MACE-MPA-0 (machine-learned potential) gives the point defect Vac_O^{0} in red copper oxide (space group Pn-3m, no. 224) (oxygen-rich, 24 atoms/cell) a formation enthalpy of 2.3 eV.
DFT (PBEsol) predicts that the (110) surface plane of B3 aluminium antimonide (4.4 Å thick film) has an average nearest-neighbor distance of 2.613 Å, a film thickness (nucleus to nucleus) of 2.736 Å and a shortest nearest-neighbor distance of 2.613 Å.
Experiment gives SnSe (orthorhombic (GeS-type, Pnma)) an electron affinity of 4.03 eV ((100) face, photoemission plus optical absorption). DFT-LDA gives a nanosheet of orthorhombic stannous selenide (space group Pnma, no. 62) (layer number N = 1) an electron affinity χ of 3.7 eV.
DFT-LDA gives the point defect Vac_N^{0} (site 4 of 8) in SnGeSiN4 (space group Pm, no. 6) (relative to the pure elements, supercell of 28 atoms) (remark: doubtful: it includes the strain energy of another functional's geometry) a formation enthalpy of 5.6 eV.
DFT (PBEsol) predicts that the point defect Vac_Al^{0} (site 1 of 8) in Ti3MoAl8 (space group Imm2, no. 44) (cell size N_atoms = 24) has a DOS within ~0.4 eV of E_F of 0.538 states/eV per atom.
DFT (PBE) gives the (100) surface plane of WTaSi4 (space group Cmmm, no. 65) (6.9 Å thick film) a theoretical band gap of 0.0 eV.
WC predicts that TiCoGe (space group P-62m, no. 189) has a magnetic moment of 0.1 μB/atom.
DFT (PBEsol) gives a nanosheet of 2H-molybdenum(IV) telluride (space group P6_3/mmc, no. 194) (layer number N = 1) a directionally averaged hole effective mass (harmonic mean) of 0.684 mₑ.